DFT results

Within DFT-PBEsol, BaCo$_2$As$_2$ (101) in I4/mmm, no. 139 (7.4 Å film) is found to have a WF of 3.9 eV.
Within DFT (LDA), a two-dimensional (2D) nanosheet of CdI2-type platinum(IV) selenide (5 layers) is found to have a WF of 5.1 eV.
Within PBE+D3(BJ), a two-dimensional (2D) nanosheet of palladium diarsenide in I4/mmm, no. 139 (3 layers) is found to have a WF of 4.5 eV.
Within DFT-PBE, a film, in (110) orientation, of WGeSi (about 12 Å thick) is found to have a WF of 4.3 eV.
The (0001) surface of hcp Zn in P63/mmc (10.2 Å film) was studied in PBE+D4, where its WF equals 4.3 eV. Measurements on the (0001) surface of Zn (P63/mmc) find a work function of 4.4 eV (single crystal, (0001) face, photoemission).
A film, in (110) orientation, of TiNbRu$_2$ (about 9 Å thick) was studied in DFT-PBE, where its WF equals 4.4 eV.
Within r2SCAN+D3(BJ), Li$_2$GaPTe (110) in P4/mmm, no. 123 (10.1 Å film) is found to have a WF of 4.6 eV.
Within DFT (LDA), MgHf$_2$N$_3$I (110) in P4/mmm, no. 123 (9.0 Å film) is found to have a WF of 4.8 eV.
rock salt zirconium(IV) carbide (001) in Fm$\bar{3}$m, no. 225 (9.3 Å film) was studied in DFT-PBEsol, where its WF equals 4.0 eV. Experiment gives ZrC (Fm-3m) a work function of 3.8 eV.
Within vdW-DF-cx, fcc nickel (001) (7.0 Å film) is found to have a WF of 5.1 eV. Experimentally, it has a work function of 5.22 eV ((001) face).
Within DFT-PBE, Co$_2$GeSi (100) in P2$_1$, no. 4 (8.9 Å film) is found to have a WF of 4.5 eV.
Within BLYP, delta-titanium(II) hydride (110) in Fm$\bar{3}$m, no. 225 (7.7 Å film) is found to have a WF of 3.0 eV.
A two-dimensional (2D) nanosheet of NbSSe in R3m, no. 160 (4 layers) was studied in DFT-PBE (remark: doubtful), where its WF equals 5.9 eV.
hcp hafnium metal (10$\bar{1}$0) (8.3 Å film) was studied in DFT-r2SCAN, where its WF equals 3.8 eV. Experimentally, Hf (P63/mmc) has a work function of 3.53 eV (thermionic).
Within WC, TiVSi$_4$ (110) in F222, no. 22 (4.0 Å film) is found to have a WF of 3.8 eV.
full-Heusler Co$_2$FeSi (110) (7.9 Å film) was studied in DFT-PBE, where its WF equals 4.8 eV.
W$_6$Mo (11$\bar{2}$0) in R$\bar{3}$, no. 148 (6.0 Å film) was studied in MS2, where its WF equals 4.5 eV.
Within DFT-PBEsol, the (100) surface of RuCoGeSi in P21 (9.2 Å film) is found to have a WF of 4.4 eV.
Within DFT-PBE, the (10-11) surface of Sn4P3 in R-3m (3.5 Å film) is found to have a WF of 4.1 eV.
Within DFT (LDA), NbMo$_5$ (010) in Cmmm, no. 65 (20.0 Å film) is found to have a WF of 4.8 eV.
Within DFT-r2SCAN, Mg$_3$Cd (111) in Pm$\bar{3}$m, no. 221 (10.0 Å film) is found to have a WF of 4.0 eV.
Within PBE+D3(BJ), a sheet of MoTe2 in P21/m (2 layers) is found to have a WF of 4.4 eV. Experimentally, MoTe2 (1T' (monoclinic), P21/m) has a work function of 4.5 eV (film, UPS).
Within AM05, TaP$_4$ (101) in P4/mmm, no. 123 (10.8 Å film) is found to have a WF of 4.6 eV.
Within DFT (LDA), ScTaFeCo (110) in P4mm, no. 99 (8.7 Å film) is found to have a WF of 4.3 eV.